Benchmark for AlB2-type BaGa2 (P6/mmm)

Lattice constant a. Calculations give 4.373 Å with PBEsol and 4.41 Å with r2SCAN. Experiment gives 4.429 Å (AlB2 type), 4.432 Å (Guinier powder XRD) and 4.432 Å (AlB2 type).

Lattice constant c. Calculations give 5.064 Å with PBEsol and 5.137 Å with r2SCAN. In the lab it is 5.082 Å (Guinier powder XRD), 5.064 Å (AlB2 type) and 5.076 Å (AlB2 type).